Simulation summary

formula	symmetry	functional	E_f [eV per atom]	observed
Ba₂TeI₂	R3̄m, no. 166	HSE06+D3	-2.01	-
Bi₂ScS₄Br	P2₁/m, no. 11	r2SCAN+rVV10	-1.04	-
AgSnF6	P-1	HSEsol	-2.05	-
Li₄Ti₅O₁₂	C2/c, no. 15	HSE06	-2.95	-
Rh₄Zn₃Sn	Im3̄m, no. 229	r²SCAN	-0.51	-
Sr₂CaO₃	Fddd, no. 70	r²SCAN	-3.04	-
K₂PdBi₂	Cmcm, no. 63	r2SCAN+rVV10	-0.46	-
Sc₂ZrCd	P4/mmm, no. 123	r²SCAN	-0.17	-
ZnIn2Se4	I-4	r²SCAN	-0.76	-
Pr₅Co₂B₆	R3̄m, no. 166	r²SCAN	-0.40	-
CuHg₂InS₄	I4̄, no. 82	r²SCAN	-0.43	-
dichromium carbide	Pnnm, no. 58	r²SCAN	0.01	-
cadmium chloride hydroxide	P6₃mc, no. 186	r2SCAN+D4	-1.32	formation enthalpy = -119 kcal/mol (298 K)
NiVTe2	P-3m1	r²SCAN	-0.31	-
Sc₅W₂C₇	Cmmm, no. 65	r²SCAN	-0.57	-
magnesium orthotellurate	R3̄, no. 148	r2SCAN+rVV10	-2.39	-
ScCu₄Hg	F4̄3m, no. 216	r²SCAN	-0.23	-
MoAl₅	R3̄c, no. 167	r²SCAN	-0.26	-
Pr2CF2	P-3m1	r2SCAN+rVV10	-2.53	-
Y₃SnSe₂	C2/c, no. 15	r²SCAN	-1.68	-
SrYPd	P2₁/c, no. 14	r²SCAN	-0.49	-
PrAlGeH	P4/nmm	r²SCAN	-0.57	-
CoTe6O13	R-3	r2SCAN+U	-1.18	formation enthalpy = -2213 kJ/mol (at 298 K, by acid-solution calorimetry)
Hg3BeSe4	P-43m	r²SCAN	-0.39	-